DFT results

MnCo5Pt2 in I4/mmm
functional: DFT-PBEsol
remark: doubtful
enthalpy of mixing ΔH_mix from the Pm-3m end members Co3Pt and Mn3Pt: 3.848 meV per atom

Mg2Cd3Se2Te3 in #44
functional: DFT-PBEsol
transverse acoustic velocity v_T in polycrystalline form: 1.654 km/s
θ_D from the mean sound velocity: 176.0 K

La4In4SeS in C2/m
functional: SG4
average volume per atom: 27.3 Å³ per atom

Fr2Ga2Bi2O (francium gallium bismuth oxide) in #12
functional: TM
average volume per atom: 32.1 Å³ per atom

ZnIn2SSe3 in #1
functional: DD-r²SCANH
calculated VBM–CBM gap: 2.45 eV

RhPt2Zn intermetallic in #12
functional: DFT-PBEsol
DOS near E_F (about ±0.4 eV): 0.728 states/eV per atom

TiMo3C2P2 in #156
functional: MACE-MPA-0 (machine-learned potential)
bulk modulus: 251 GPa

Sr2Al3Ge (strontium aluminum germanide) in #25
functional: DFT-PBEsol
remark: without LO-TO splitting
highest phonon wavenumber at q = 0 (without LO–TO splitting): 405 1/cm

Nb3MoS8 in R3m
functional: r²SCAN+D3(BJ)
average volume per atom: 18.9 Å³ per atom

Nb2Ag in I4/mcm
functional: r²SCAN+D3(BJ)-ATM
calculated VBM–CBM gap: 0.00 eV

TiNi2 intermetallic in #227, uniaxially strained by -1.6% along [001]
functional: PET-OMAD-S (machine-learned potential)
average volume per atom: 12.0 Å³ per atom

Ba3GeS4O in R3m
functional: DFT-HSE06
calculated VBM–CBM gap: 3.68 eV
measured: Ba3GeS4O (orthorhombic antiperovskite-type, Pca21): band gap = 3.63 eV (powder, diffuse reflectance spectroscopy)

WTaPd4 intermetallic in #123
functional: PBEsol+DMFT
largest lasting magnetic moment of any d shell in the paramagnetic regime: 0.015 μ_B
highest instantaneous on-site magnetic moment of the d electrons: 0.773 μ_B
QP mass enhancement: 1.022

CeZrPd2Sb2 (cerium zirconium palladium antimonide) in #164
functional: DFT (LDA)
remark: not the ground state
average volume per atom: 20.7 Å³ per atom

CoIrSi4 (cobalt iridium silicide) in #166
functional: DFT-r2SCAN
average volume per atom: 13.8 Å³ per atom

Zn4Cu intermetallic in #139
functional: DFT-PBEsol
bulk modulus: 103 GPa

MnGaGe (manganese gallium germanide) in #129
functional: DFT-r2SCAN
net magnetization: 1.03 μ_B/atom
measured: saturation moment per atom = 0.5533 μB (4.2 K, saturation magnetization)

Ca4Ir2Pt2C3N in #69
functional: DFT-PBEsol
frequency of the lowest Γ-point optical mode (negative values denote imaginary frequencies): 26.47 1/cm

In2Ga2BAs5 in #119
functional: LAK
conduction-band effective mass: 0.07 m_e

LiC2S2 in #12
functional: DFT-HSE06
calculated VBM–CBM gap: 1.73 eV

Cd2SeS in #156
functional: DFT-PBEsol
calculated VBM–CBM gap: 0.67 eV

Ir3InAl2 intermetallic in #123
functional: DFT-PBEsol
elastic constant C33: 308.7 GPa
elastic constant C44: 100.9 GPa
Drude ħω_p (rms average over x, y and z): 5.441 eV
intraband plasma energy for polarisation parallel to the basal plane: 5.346 eV
ħω_p,c: 5.627 eV
directionally averaged resistivity–mean free path product: 13.59 10⁻¹⁶ Ω m²

MgZnHgO3 (magnesium zinc mercury oxide) in #10
functional: r²SCAN+D3(BJ)-ATM
formation energy per atom: -1.65 eV per atom

ZrTiN2O in #12
functional: MACE-MPA-0 (machine-learned potential)
bulk modulus: 164 GPa